Experimentally, Zr5Al3 (I4/mcm) has a formation enthalpy of -384 kJ/mol, or -0.4975 eV/atom (Knudsen effusion). When Zr5Al3 in No. 140 is calculated with DFT-PBE, the formation energy is -0.38 eV/atom.
We ran DFT-PBE on strontium chromate (SrCrO4) in No. 141 and found that its magnetic moment is 0.00 μB/atom.
We ran PET-OMAD corrected by PBEsol, by classical dynamics at 300 K on BeV2O6 in No. 139 (temperature: 800) and found that its linear thermal expansion coefficient at 300 K from molecular dynamics with a DFT-corrected potential is -13.1 ppm/°C.
When CoTiF6 in No. 148 is calculated with PBEsol+U+V (U and V by linear response), the PBEsol+U+V max. site moment is 2.64 μB.
When CuCo2InTe4 in No. 121 is calculated with DFT-HSE06, the computed band gap is 2.00 eV.
We ran the Hubbard-I limit (on PBEsol, with multiplets scaled to measurement) on Sr2EuSbO6 in No. 148 and found that its ECT (VB → 4f) is 3.35 eV and its Ln valence from DFT+Hubbard-I is 3.
In experiments on CoSb (P63/mmc), the formation enthalpy is -41.8 kJ/mol (hexagonal, 298 K). We ran the RPA on formation and cohesion (on PBEsol's orbitals) on NiAs-type CoSb in P63/mmc (remark: from ferromagnetic hcp Co) and found that its RPA formation energy is -0.17 eV/atom.
We ran DFT-r2SCAN on TiMoCN in No. 160 and found that its density ρ is 7.05 g/cc, its decomposition energy (negative if stable) is 219 meV atom⁻¹, its cohesive energy is 6.51 eV/atom and its density of states at the Fermi level is 0.37 per eV per atom.
When Ba5Fe11O20(BO3) in No. 1 is calculated with DFT-r2SCAN, the density ρ is 4.79 g/cc, the decomposition energy (negative if stable) is 21 meV atom⁻¹ and the cohesive energy is 5.48 eV/atom.
When CuNiF4 in No. 14 is calculated with DFT-r2SCAN, the density ρ is 4.93 g/cc, the decomposition energy (negative if stable) is 4 meV atom⁻¹ and the cohesive energy is 4.05 eV/atom.
We ran DFT-PBE on Ti2Ge3B2O13 in No. 5 and found that its formation energy is -2.16 eV/atom.
We ran r2SCANh on MgAl2SnP4 in No. 82 and found that its formation energy is -0.58 eV/atom.
When Ta2Mo2O11 in No. 166 is calculated with DFT-HSE06, the computed band gap is 4.06 eV.
When Ca4Mn3SnO12 in No. 14 is calculated with r2SCAN+U, the density ρ is 4.84 g/cc.
We ran DFT-PBEsol on Ca3CdSn2 in No. 123 and found that its magnetic moment is 0.00 μB/atom.
When Ca3Ru4Ge4 in I-43m is calculated with DFT-r2SCAN, the density ρ is 6.27 g/cc, the cohesive energy is 4.83 eV/atom and the density of states at the Fermi level is 0.35 per eV per atom.